- NiFeTiO5 in Amm2: PET-OMat-S (machine-learned potential) lowest zone-centre optic mode frequency (negative when imaginary) 104.1 cm-1
- InAl2BN4 in Pm: rSCAN hole effective mass (harmonic mean over directions) 0.691 m₀
- In3Ag5O4 in Pm: DFT-PBEsol Ag-site bond distance averaged over the first neighbor shell 2.291 Å
- SrAl2Si2 in P-3m1: DFT (r2SCAN) average DOS within approximately ±0.2 eV of the Fermi level 0.088 states/eV per atom
- Al2CS in P3m1: DFT (LDA) volume 15 Å³/atom
- In2Ga2SSe3 in P3m1: PET-MAD-S 1.6+D3(BJ) (machine-learned potential) incompressibility 33 GPa
- SnCdHgSe3 in P3m1: PET-OMat-S (machine-learned potential) lowest zone-centre optic mode frequency (negative when imaginary) 10.73 cm-1
- ZnCdTe2 in R3m: DFT-PBE ρ 5.526 g cm⁻³, ⟨dNN⟩ 2.719 Å, length of lattice vector a 4.506 Å, c 22.20 Å, average nearest-neighbor distance at the 4-coordinate Zn site 2.712 Å
- Mo2GaC in P63/mmc, on the lattice of Nb2GaC: revTPSS average DOS within approximately ±0.2 eV of the Fermi level 0.650 states/eV per atom
- hexagonal ZnIn2S4 in P63mc, -2% uniaxial deformation along [1-100]: PBE+D3(BJ) length of lattice vector a 3.833 Å, c 24.47 Å, ρ 4.454 g cm⁻³, ⟨dNN⟩ 2.438 Å, shortest S–neighbor distance in the first coordination shell 2.291 Å, longest S–X distance (X = first-shell neighbor) 2.718 Å; vs measured: unstrained ZnIn2S4 ((III)a layered polytype, R3m): density = 4.38 g/cm³; unstrained ZnIn2S4 (polytype IIb, P63mc): a = 3.85, c = 24.68 Å (300 K)
- TiS2 in P-3m1: GFN1-xTB (tight binding) (remark: doubtful: it relaxed to a cell whose proportions differ from the given one's by over 8%) volume 17 Å³/atom; vs measured: volume = 19.14 Å³/atom (diffraction)
- InAlN2 in P3m1: DFT-PBE hole effective mass (harmonic mean over directions) 0.446 m₀
- R8 Si in R-3: DFT (LDA) volume 17 Å³/atom; vs measured: Si (Fd-3m): volume = 20.02 Å³/atom (diffraction)
- Pt2Pd2GeSi3 in Pm, +2% biaxial strain parallel to (001): DFT-PBE average DOS within approximately ±0.2 eV of the Fermi level 0.246 states/eV per atom, energy relative to the unstrained structure 8.037 meV atom⁻¹, average in-plane stress (tensile positive) 4.033 GPa
- Ta3Nb3CN2 in P3m1: MACE-MPA-0 (machine-learned potential) elastic stiffness constant C44 51.52 GPa
- Ni2InBi in P4mm, at 8 GPa: DFT-PBEsol average DOS within approximately ±0.2 eV of the Fermi level 0.398 states/eV per atom, Fermi-surface average of vF 5.548 10⁵ m/s
- Ca3Ni7C2 in P63/mmc: DFT-PBE volume 13 Å³/atom
- YGa3N4 in P-6m2: DFT-PBE volume 13 Å³/atom
- GdRu2 in Fd-3m: DFT (LDA) average DOS within approximately ±0.2 eV of the Fermi level 1.026 states/eV per atom, spin polarization P close to the Fermi level 20.80 %, maximum spin magnetic moment on a single atom 6.787 μB
- Sr2TiNbO6 in P4/mmm: revTPSS average DOS within approximately ±0.2 eV of the Fermi level 0.212 states/eV per atom
- LiInSn2As4 in I-4, pressure: 3 GPa: PBE0@PBE calculated lowest direct band-gap energy E_dir 1.594 eV
- Sr2Co2O5 in P4/mmm, no spin: DFT (r2SCAN) average DOS within approximately ±0.2 eV of the Fermi level 1.669 states/eV per atom
- Tl5Sb4Bi in Cm: PET-OMat-S (machine-learned potential) ΔHf 0.2 eV atom⁻¹
- MgAg2 in Cmcm, pressure: 12 GPa: PBE+D3(BJ) average DOS within approximately ±0.2 eV of the Fermi level 0.295 states/eV per atom